Formula, Symmetry, Theory, Computed band gap [eV], experiment
Sc6N5, "C2/m, no. 12", DFT-r2SCAN, 0.00, -
Bi3InTe4, "R-3m, no. 166", vdW-DF3-opt2, 0.00, -
Sc2InS4, "C2/m, no. 12", DFT-HSE06, 2.62, -
CaMg7V8O16, "P-1, no. 2", DFT-HSE06, 3.11, -
SrCu2GeS4, I-42m, DD-r²SCANH with spin-orbit coupling, 2.10, SrCu2GeS4 (trigonal): band gap 2.8 eV
Sr2GeO4, "I4/mmm, no. 139", DFT-HSE06, 4.59, -
MgFeGaO4, Imma, DFT-HSE06, 3.64, -
NaI3O8, "P-4, no. 81", DFT-r2SCAN, 3.74, -
Tl2AgNbS4, "Fddd, no. 70", HSE06 with spin-orbit coupling, 2.50, -
Bi3ScO6, "R-3, no. 148", DD-r²SCANH with spin-orbit coupling, 3.71, -
Ag4SiSe4, "I-4, no. 82", DD-RSH-CAM with spin-orbit coupling, 1.38, -
CuScSe2, "C2/m, no. 12", r²SCAN+rVV10, 0.84, -
ZnIn2S4, "I-4, no. 82", DFT-r2SCAN, 2.07, "ZnIn2S4 (phase not stated): optical gap 2.43 eV (powder, direct, hydrothermal microspheres, UV-Vis DRS Tauc plot)"
Tl2Ag2GeTe4, "Ibam, no. 72", DFT-HSE06, 0.31, -
Au2O(SeO3)2, Pba2, DFT-HSE06, 3.00, -
GdScO3, Pnma, DFT-HSE06, 6.18, -
YBi7Ge8Te20, "P3m1, no. 156", DFT-HSE06, 1.20, -
ZnAu2SnTeS3, Cm, DFT-HSE06, 0.28, -
Sr(PF6)2, "P-4m2, no. 115", DFT-HSE06, 10.21, -
Ba6AgIn3, "P21/m, no. 11", r²SCAN+rVV10, 0.00, -
1T-SnSe2, "P-3m1, no. 164", an optimally tuned hybrid with spin-orbit coupling, 1.26, band gap 0.97 eV (trigonal)
ordered Mg0.25Zn0.75Te, "I-42m, no. 121", DFT-HSE06, 2.39, "Mg0.25Zn0.75Te (alloy, F-43m): band gap 2.4 eV (UV-vis-NIR transmittance)"
Ga8Te12S3, "C2/c, no. 15", DD-RSH-CAM with spin-orbit coupling, 1.10, -
VAl35As18P18, "Pm, no. 6", r²SCANh, 1.93, -